Sc4Bi3Se (scandium bismuth selenide) in Cmmm, No. 65, compare: mixture by RPBE => RPBE equilibrium volume 26.53 Å^3/atom, ΔE_f (RPBE) -0.831 eV per atom
Hf4PdC3 in R-3m, compare: mixture by RPBE => RPBE equilibrium volume 14.58 Å^3/atom, ΔE_f (RPBE) -0.799 eV per atom
PtSbTe in P2_13, No. 198, compare: mixture by RPBE => RPBE equilibrium volume 24.96 Å^3/atom, ΔE_f (RPBE) -0.367 eV per atom
HoFe2Ge2 (holmium iron germanide) in I4/mmm, No. 139, compare: elements by RPBE (remark: 4f levels left out) => RPBE equilibrium volume 17.03 Å^3/atom, ΔE_f (RPBE) -0.418 eV per atom
MnFe2Ge3 in Cmmm, compare: mixture by RPBE => RPBE equilibrium volume 15.06 Å^3/atom, ΔE_f (RPBE) -0.118 eV per atom, largest magnetic moment on any atom in GGA-RPBE 1.98 μ_B
pseudobrookite-type CoTi2O5, compare: mixture by RPBE => RPBE equilibrium volume 11.91 Å^3/atom, ΔE_f (RPBE) -2.317 eV per atom, largest magnetic moment on any atom in GGA-RPBE 2.40 μ_B
Cr5S8 (chromium sulfide) in C2/m, No. 12, compare: elements by RPBE => RPBE equilibrium volume 17.98 Å^3/atom, ΔE_f (RPBE) -0.638 eV per atom, largest magnetic moment on any atom in GGA-RPBE 2.50 μ_B
chalcopyrite MgGeAs2, compare: mixture by RPBE => RPBE equilibrium volume 26.26 Å^3/atom, ΔE_f (RPBE) -0.248 eV per atom
Zr2AlC MAX phase in P6_3/mmc, No. 194, compare: mixture by RPBE => RPBE equilibrium volume 17.72 Å^3/atom, ΔE_f (RPBE) -0.659 eV per atom
Hf2TiO6 (hafnium titanium oxide) in P4_2/mnm, No. 136, compare: mixture by RPBE => RPBE equilibrium volume 12.36 Å^3/atom, ΔE_f (RPBE) -3.103 eV per atom
Ca3Pt7Si4 (calcium platinum silicide) in C2/m, No. 12, compare: mixture by RPBE => RPBE equilibrium volume 17.71 Å^3/atom, ΔE_f (RPBE) -0.900 eV per atom
Y4Ga2O9 (yttrium gallium oxide) in P2_1/c, No. 14, compare: mixture by RPBE => RPBE equilibrium volume 14.72 Å^3/atom, ΔE_f (RPBE) -2.844 eV per atom
Ni4Sb3Te5 in R3, No. 146, compare: mixture by RPBE => RPBE equilibrium volume 22.27 Å^3/atom, ΔE_f (RPBE) -0.151 eV per atom
SrGeTeO6 in P312, compare: elements by RPBE => RPBE equilibrium volume 14.45 Å^3/atom, ΔE_f (RPBE) -1.617 eV per atom [experiment: volume = 13.34 Å³/atom (diffraction)]
TmZnSn2 in P4/nmm, compare: mixture by RPBE (remark: 4f levels left out) => RPBE equilibrium volume 23.79 Å^3/atom, ΔE_f (RPBE) -0.366 eV per atom
Ni4Al intermetallic in I4/m, No. 87, compare: mixture by RPBE => RPBE equilibrium volume 11.57 Å^3/atom, ΔE_f (RPBE) -0.302 eV per atom, largest magnetic moment on any atom in GGA-RPBE 0.11 μ_B